Computed values

Calculations on VRuGe [P-6m2] with DFT (PBEsol) yield a calculated VBM–CBM gap of 0.00 eV. Calculations on cubic cesium hafnium bromide with DD-r2SCANH yield a calculated VBM–CBM gap of 5.91 eV. With PBEsol+D3(BJ), we obtain for Ca5Sr3As4 [#5] (+3.38% shear deformation between [010] and [001]) a calculated VBM–CBM gap of 0.00 eV. With hybrid DFT (HSE06), we obtain for In3BN2P2 [#115] a calculated VBM–CBM gap of 0.00 eV. With hybrid DFT (HSE06), we obtain for GaAlCaSe4 [#40] a calculated VBM–CBM gap of 3.28 eV. With DFT (r2SCAN), we obtain for chalcopyrite CuBSe2 [#122] (under uniaxial strain of -3% in the [001] direction) a calculated VBM–CBM gap of 1.52 eV. Calculations on NaAsS2 [#6] (at the lattice parameters of NaSbS2) with hybrid DFT (HSE06) yield a calculated VBM–CBM gap of 0.96 eV. When unstrained NaAsS2 (P21/c) is measured, the band gap is 2.23 eV. Calculations on Ca4PNBr2 [P2/m] with DFT (r2SCAN) yield a calculated VBM–CBM gap of 1.70 eV. With mBJ, we obtain for magnesium carbonate (MgCO3) [#150] (under uniaxial strain of +2% in the [0001] direction) a calculated VBM–CBM gap of 7.28 eV. With hybrid DFT (HSE06), we obtain for Pb4CdSTe4 [R-3m] (at 4 GPa) a calculated VBM–CBM gap of 0.67 eV. With hybrid DFT (HSE06), we obtain for zinc(II) oxide (ZnO) [#108] (-3% (110) biaxial strain) a calculated VBM–CBM gap of 2.72 eV. As measured, unstrained ZnO (adamantine, P63mc) has a band gap of 3.3 eV (300 K). With M05, we obtain for AtCl3 [#36] (+1.8% shear deformation between [100] and [001]) a calculated VBM–CBM gap of 3.30 eV. With DFT (r2SCAN), we obtain for MoTa [#74] a calculated VBM–CBM gap of 0.00 eV. Calculations on RhCoNb10 [#12] (ε_biax = +3% in the (100) plane, all other strains zero) with hybrid DFT (HSE06) yield a calculated VBM–CBM gap of 0.00 eV. Calculations on Nb3Ta3As3Sb2P [#5] with hybrid DFT (HSE06) yield a calculated VBM–CBM gap of 0.00 eV. With hybrid DFT (HSE06), we obtain for zinc-blende gallium antimonide a calculated VBM–CBM gap of 0.76 eV. Measurements on it find a band gap of 0.73 eV (zinc blende, 300 K, direct). With MS-PBEl, we obtain for Zn6SeSTe4 [I222] (-1.6% biaxial strain in the (010) plane) a calculated VBM–CBM gap of 0.49 eV. Calculations on GaIn2NSb2 [#156] (-1.5% (11-20) biaxial strain) with hybrid DFT (HSE06) yield a calculated VBM–CBM gap of 0.00 eV. Calculations on WMo2 [P4/nmm] with hybrid DFT (HSE06) yield a calculated VBM–CBM gap of 0.00 eV. With hybrid DFT (HSE06), we obtain for Ag2In4Ni2BiSb3 [C2] a calculated VBM–CBM gap of 0.00 eV. Calculations on Sr3BaSbBr5 [#44] (-1.6% (010) biaxial strain) with DFT (LDA) yield a calculated VBM–CBM gap of 1.10 eV. With hybrid DFT (HSE06), we obtain for Au2ZrLaGe2 [#164] a calculated VBM–CBM gap of 0.00 eV. Calculations on hafnium trisulfide (HfS3) [#11] (+5.4% shear deformation between [100] and [010]) with r2SCANh yield a calculated VBM–CBM gap of 1.77 eV. In the lab, unstrained HfS3 (monoclinic P2_1/m, P21/m) shows a band gap of 2.45 eV (single crystal, UV-VIS absorption). Calculations on mercuric telluride (HgTe) [#216] (+2.4% (001) biaxial strain) with LAK yield a calculated VBM–CBM gap of 0.00 eV. As measured, unstrained HgTe (F-43m) has a band gap of 0.0 eV (300 K).